[PBEsol] CrB-type NbB in Cmcm, No. 63: volume = 11.2 Å³/atom; vs lab value: volume 11.39 Å³/atom (diffraction)
[r²SCAN0] elpasolite BiNaCs₂Cl₆, on the r2SCAN+rVV10 structure: calculated least direct gap = 5.87 eV
[PBE] hexagonal Fe₂BP₃O₁₂ in P6₃/m, No. 176: energy of formation = -1.96 eV/atom
[DD-r²SCANH with spin-orbit coupling] bowieite (Rh₂S₃), on the r2SCAN structure: calculated least direct gap = 0.73 eV; vs lab value: band gap 0.8 eV (orthorhombic, thermal gap)
[RPBE] O3-CoLiO₂: highest phonon at Γ with LO-TO splitting = 597 cm⁻¹
[r²SCAN0] Ca2CuO3 in Immm: calculated least direct gap = 5.12 eV
[r²SCAN+D3] orthorhombic Os₂Si₃ in Pbcn, No. 60: lattice constant a = 11.139 Å, lattice constant b = 8.934 Å, lattice constant c = 5.569 Å; vs lab value: a = 11.094, b = 8.927, c = 5.551 Å (diffraction, on the paper's own axes)
[LDA] wurtzite CdSe in P63mc: energy of formation = -0.55 eV/atom; vs lab value: formation enthalpy -144.8 kJ/mol
[B3LYP] hexagonal Cs₃As in P6₃cm, No. 185: volume = 53.3 Å³/atom; vs lab value: volume 46.77 Å³/atom (293 K, diffraction)
[r²SCAN+rVV10] rock-salt EuSe in Fm-3m (remark: the same as without the splitting, since it is a metal in r²SCAN+rVV10): highest phonon at Γ with LO-TO splitting = 141 cm⁻¹; vs lab value: zone-centre LO phonon 176 cm⁻¹ (cubic, 4.2 K, Raman scattering)
[r²SCANh] TiMnO₃-I, on the r2SCAN+U structure: calculated least direct gap = 3.16 eV
[HSEsol] orthorhombic Sr₂Si₅N₈ in Pmn2₁, No. 31: calculated band gap = 4.44 eV; vs lab value: optical gap 4.4 eV (approximate, reflection spectrum)
[optB86b-vdW] PbFCl-type BaClF: isotropic shear modulus = 21.0 GPa, isotropic Young's modulus = 55.0 GPa, isotropic Poisson's ratio = 0.307, elastic constant C11 = 77.0 GPa, elastic constant C12 = 27.7 GPa, elastic constant C13 = 37.8 GPa; vs lab value: C11 71.9 GPa (sound velocities), C12 28.2 GPa (sound velocities), C13 31.9 GPa (sound velocities)
[HSE06] antifluorite Li₂Se in Fm3̄m, No. 225: calculated band gap = 3.81 eV
[r2SCAN] orthorhombic MoI₂ in Cmce, No. 64: lattice constant a = 16.666 Å, lattice constant b = 12.799 Å, lattice constant c = 12.792 Å; vs lab value: a = 15.803, b = 12.562, c = 12.562 Å (diffraction, on the paper's own axes)
[BLYP] wulfenite (MoPbO₄) in I4₁/a, No. 88: highest phonon at Γ with LO-TO splitting = 847 cm⁻¹
[rev-vdW-DF2] fluorite CdF₂ in Fm3̄m, No. 225: bulk modulus = 102 GPa; vs lab value: bulk modulus 105.4 GPa (adiabatic)
[r²SCANh] ilmenite-type TiMgO₃: calculated band gap = 5.02 eV; vs lab value: band gap 3.7 eV (geikielite)
[AM05] cubic SnNbNi₂ in Fm3̄m, No. 225: longitudinal speed of sound = 5.10 km/s, transverse speed of sound = 2.10 km/s, Debye temperature = 279 K; vs lab value: Debye temperature 206 K (calorimetric, low-temperature specific heat)
[r2SCAN] B1 BaSe: highest phonon at Γ with LO-TO splitting = 172 cm⁻¹, LO phonon at Γ = 172 cm⁻¹; vs lab value: zone-centre LO phonon 156 cm⁻¹
[RPBE] tetragonal ZrSiO₄ in I4₁/amd, No. 141: isotropic shear modulus = 92.0 GPa, isotropic Young's modulus = 237 GPa, isotropic Poisson's ratio = 0.290, elastic constant C11 = 337 GPa, elastic constant C12 = 50.8 GPa, elastic constant C13 = 136 GPa; vs lab value: shear modulus 108.92 GPa (zircon, single crystal, 298 K, Hill average from single-crystal elastic constants, ultrasonic pulse), Young's modulus 165 GPa (zircon, ceramic, 298 K), Poisson's ratio 0.25 (zircon, 298 K), C11 423.7 GPa (ultrasonic pulse superposition and phase comparison), C12 70.3 GPa (zircon, single crystal, nonmetamict), C13 149.5 GPa (ultrasonic pulse superposition and phase comparison)
[HSEsol] ferroelectric NaNO₂: elastic constant C33 = 67.1 GPa, elastic constant C44 = 13.8 GPa, elastic constant C66 = 11.3 GPa
[vdW-DF2] hcp Hf: isotropic shear modulus = 51.3 GPa, isotropic Young's modulus = 132 GPa, isotropic Poisson's ratio = 0.289, elastic constant C11 = 172 GPa, elastic constant C12 = 69.3 GPa, elastic constant C13 = 68.3 GPa; vs lab value: shear modulus 54.7 GPa (298 K, ultrasonic interferometry), Young's modulus 139 GPa (294 K), Poisson's ratio 0.26 (293 K), C11 181.1 GPa (single crystal, 300 K), C12 77 GPa (experimental value quoted from Landolt-Börnstein), C13 65.8 GPa (hcp, single crystal, 73 K, contains 4.1 mass% Zr)
[r²SCAN0] orthorhombic CsOH in Cmc2₁, No. 36: lattice constant a = 4.306 Å, lattice constant b = 11.385 Å, lattice constant c = 4.486 Å
[LDA] trirutile Ta₂ZnO₆: calculated band gap = 2.81 eV; vs lab value: Ta2ZnO6 (Pbcn): band gap 4.36 eV
[PBE+D3] TiMn2 in P63/mmc: energy of formation = -0.32 eV/atom; vs lab value: formation enthalpy -86.75 kJ/mol (298 K, drop calorimetry)
[optB86b-vdW] CaMn2O4 in Pbcm: energy of formation = -2.31 eV/atom
[PBE] monoclinic OsO₄ in C2/c, No. 15: lattice constant a = 10.118 Å, lattice constant b = 5.056 Å, lattice constant c = 9.391 Å, cell angle β = 116.21 degrees
[B3LYP] orthorhombic perovskite MnNaF₃: spin moment of Mn = 4.25 μB
[HSE06] hexagonal GaTi₂ in P6₃/mmc, No. 194: net moment = 0.27 μB/atom
[r²SCANh] orthorhombic SbSeI in Pnma, No. 62 (remark: the highest of several in any direction): LO phonon at Γ = 231 cm⁻¹
[r²SCANh] corundum (Al₂O₃): energy of formation = -3.34 eV/atom; vs lab value: formation enthalpy -1675.7 kJ/mol (corundum, single crystal, 298.15 K, combustion calorimetry)